Formula  Symmetry  Case  measured  Method  Remark  Result
W2TaN3  P-6m2  -  -  SevenNet-0 (machine-learned potential)  -  modulus of rigidity (Hill average) 93.91 GPa; Young's modulus E in the Hill approximation 259.7 GPa; C11 511.1 GPa; C12 329.3 GPa; C13 203.4 GPa; C33 848.2 GPa
BiSb3SeTe5  Cm  -  -  SevenNet-0+D3(BJ) (machine-learned potential)  -  modulus of rigidity (Hill average) 12.45 GPa; Young's modulus E in the Hill approximation 34.04 GPa; νH 0.367
Ti2VWSi8  C222  -  -  PET-MAD-S 1.6 (machine-learned potential)  -  modulus of rigidity (Hill average) 134.2 GPa; Young's modulus E in the Hill approximation 314.7 GPa; νH 0.173; vL (polycrystal) 7.663 km/s; aggregate shear-wave velocity VS 4.819 km/s; Debye temperature ΘD from the average sound velocity 666.6 K
SnGeO4  Cmmm  -  -  GGA-PBEsol  -  modulus of rigidity (Hill average) 105.2 GPa; Young's modulus E in the Hill approximation 270.4 GPa; νH 0.286; vL (polycrystal) 7.319 km/s; aggregate shear-wave velocity VS 4.008 km/s
NaYPd10  P6/mmm  -  -  SevenNet-l3i5 (machine-learned potential)  -  modulus of rigidity (Hill average) 43.75 GPa; Young's modulus E in the Hill approximation 117.6 GPa; C11 173.3 GPa; C12 91.73 GPa; C13 91.43 GPa; C33 243.2 GPa
zinc selenide (ZnSe)  P6_3mc  constrained to the ZnS lattice  unstrained ZnSe (F-43m): shear modulus 29.1 GPa, Young's modulus 69 GPa  MACE-MPA-0+D3(BJ) (machine-learned potential)  -  modulus of rigidity (Hill average) 14.01 GPa; Young's modulus E in the Hill approximation 40.48 GPa; C11 138.5 GPa; C12 122.2 GPa; C13 95.94 GPa; C33 188.8 GPa
6H-silicon carbide  -  -  shear modulus 183 GPa (α (mainly 6H), ceramic, pressureless sintered with B, residual graphite, density 3.163 g/cm3, ultrasonic wave speeds), Young's modulus 410 GPa (α (mainly 6H), ceramic, 99.3% dense, sintered with 3700 ppm B, minor graphite), C11 501 GPa (6H, 300 K), C12 92 GPa (6H, 300 K, ultrasonic resonance), C13 52 GPa (6-layer polytype, single crystal, 300 K)  GGA-PBE  -  modulus of rigidity (Hill average) 185.7 GPa; Young's modulus E in the Hill approximation 431.6 GPa; C11 483.7 GPa; C12 105.3 GPa; C13 52.00 GPa
TiWO5  Pmn21  -  -  SevenNet-l3i5 (machine-learned potential)  -  modulus of rigidity (Hill average) 53.52 GPa; Young's modulus E in the Hill approximation 142.9 GPa; highest Γ-point phonon frequency of the simulation cell 926.4 cm^-1; νH 0.335; vL (polycrystal) 6.294 km/s; aggregate shear-wave velocity VS 3.136 km/s
BeHg2Mg2Te5  R3m  -  -  PET-OMAD-S (machine-learned potential)  -  modulus of rigidity (Hill average) 12.53 GPa; Young's modulus E in the Hill approximation 34.04 GPa; C11 56.45 GPa; C12 30.28 GPa; C13 28.49 GPa; C33 74.44 GPa
La2ReO5  P4/n  -  -  GGA-PBEsol  -  modulus of rigidity (Hill average) 57.35 GPa; Young's modulus E in the Hill approximation 150.3 GPa; C11 238.3 GPa; C12 114.6 GPa; C13 89.33 GPa
In2PAs  Ima2  -  -  GFN1-xTB (tight binding)  -  modulus of rigidity (Hill average) 18.94 GPa; Young's modulus E in the Hill approximation 51.42 GPa; highest Γ-point phonon frequency of the simulation cell 328.7 cm^-1; energy per atom referenced to the R3m atomic arrangement -2.206 meV per atom; νH 0.357; empirically estimated Vickers hardness 2.861 GPa
Mg3SSe2  P3m1  -  -  PET-MAD-S 1.6+D3(BJ) (machine-learned potential)  -  modulus of rigidity (Hill average) 18.13 GPa; Young's modulus E in the Hill approximation 48.67 GPa; C11 82.21 GPa; C12 38.79 GPa; C13 33.38 GPa; C33 88.20 GPa
aluminum nitride (AlN)  -  -  shear modulus 131 GPa (ceramic, average over several tests, plate impact tests), Young's modulus 350 GPa (hexagonal, ceramic), C11 410 GPa (wurtzite, 300 K), C12 140 GPa (hexagonal, single crystal, extracted by fitting measured SAW data, surface acoustic wave velocities), C13 100 GPa (wurtzite, 300 K)  r²SCAN  -  modulus of rigidity (Hill average) 132.8 GPa; Young's modulus E in the Hill approximation 329.1 GPa; C11 408.6 GPa; C12 138.3 GPa; C13 105.1 GPa
PdCoSi2  P4mm  -  -  SevenNet-0 (machine-learned potential)  doubtful: it relaxed to a cell whose proportions differ from the given one's by over 8%  modulus of rigidity (Hill average) 34.13 GPa; Young's modulus E in the Hill approximation 95.63 GPa; νH 0.401; vL (polycrystal) 5.377 km/s; aggregate shear-wave velocity VS 2.187 km/s; Debye temperature ΘD from the average sound velocity 314.4 K
GaAlAs2  P3m1  -  -  MACE-MPA-0 (machine-learned potential)  -  modulus of rigidity (Hill average) 32.90 GPa; Young's modulus E in the Hill approximation 86.15 GPa; C11 123.2 GPa; C12 58.94 GPa; C13 40.99 GPa; C33 149.0 GPa
aluminum phosphide (AlP)  F-43m  constrained to the AlAs lattice  -  LDA  -  modulus of rigidity (Hill average) 45.06 GPa; Young's modulus E in the Hill approximation 106.1 GPa; C11 99.24 GPa; C12 32.43 GPa; C44 55.07 GPa